Simulation summary

We ran PET-OMAD-S (machine-learned potential) on Pb₂GeSn (P4̄m2) and found that its mean atomic volume is 34.8 Å3/atom.

We ran r2SCAN+D4 on K₃TeO₃F₃ (R3) and found that its mean atomic volume is 16.9 Å3/atom.

We ran r2SCAN+D3(BJ) on Sn₂SiGeSe₈ (P1̄) and found that its mean atomic volume is 24.3 Å3/atom.

When CdMgS₂ (Pmn2₁) (-2.4% [001] uniaxial strain) is calculated with PBEsol, the mean atomic volume is 23.5 Å3/atom.

When RbKTe (P4/nmm) is calculated with PBEsol, the mean atomic volume is 42.8 Å3/atom.

When Pb₃SnS₄ (Amm2) is calculated with optB86b-vdW, the mean atomic volume is 25.2 Å3/atom.

We ran r2SCAN on rock salt MgSe (Fm3̄m) and found that its mean atomic volume is 20.4 Å3/atom.

When MgPt6Si (P4/mmm) is calculated with r2SCAN, the mean atomic volume is 14.8 Å3/atom.

We ran LAK on Ru₇Cu (Fm3̄m) and found that its mean atomic volume is 14.0 Å3/atom.

When BaY (P6₃/mmc) is calculated with r2SCAN+SOC, the mean atomic volume is 42.8 Å3/atom.

When 3R-GaSe (-2% [11̄00] uniaxial strain) is calculated with LDA, the mean atomic volume is 23.2 Å3/atom. In the lab, unstrained GaSe (P63/mmc) shows a volume of 24.24 Å³/atom (diffraction).

We ran HSE06 on Au₄CuIn (C2/m) and found that its mean atomic volume is 17.3 Å3/atom.

When BeCdO2 (I-42d) is calculated with SCAN+rVV10, the mean atomic volume is 10.3 Å3/atom.

We ran PBEsol on zinc-blende GaP (F-43m) and found that its mean atomic volume is 20.1 Å3/atom. In the lab, it shows a volume of 20.24 Å³/atom (diffraction).

When La₂TiNbGe₂ (P4̄m2) (under biaxial strain of +2% in the (001) plane) is calculated with PBEsol, the mean atomic volume is 22.7 Å3/atom.

We ran LDA on Na₇LiO₄ (P4̄3m) and found that its mean atomic volume is 12.6 Å3/atom.

When Mg2Si (Fm-3m) is calculated with AM05, the mean atomic volume is 21.1 Å3/atom. Experiment gives Mg2Si (Fm-3m) a volume of 21.22 Å³/atom (diffraction).

When In₄TeSeS₂ (R3m) is calculated with vdW-DF3-opt2, the mean atomic volume is 29.5 Å3/atom.

We ran TM on Mg2SSe (P-4m2) and found that its mean atomic volume is 24.5 Å3/atom.

When PdAgO₂ (Pmmm) is calculated with HSE06, the mean atomic volume is 13.6 Å3/atom.

When beta-W-type Nb₃In is calculated with r2SCAN+SOC, the mean atomic volume is 18.7 Å3/atom. When it is measured, the volume is 18.64 Å³/atom (diffraction).

We ran PBEsol on Mg₂NF (I4₁/amd) and found that its mean atomic volume is 10.9 Å3/atom. When it is measured, the volume is 11.00 Å³/atom (diffraction).

When ScNbO₄ (P2₁/c) is calculated with vdW-DF3-opt1, the mean atomic volume is 11.8 Å3/atom.

We ran PET-OMat-S (machine-learned potential) on Bi₂WO₆ (Aea2) (pressurized to 2 GPa) and found that its mean atomic volume is 14.0 Å3/atom. When Bi2WO6 (Pca21) at ambient pressure is measured, the volume is 13.55 Å³/atom (diffraction).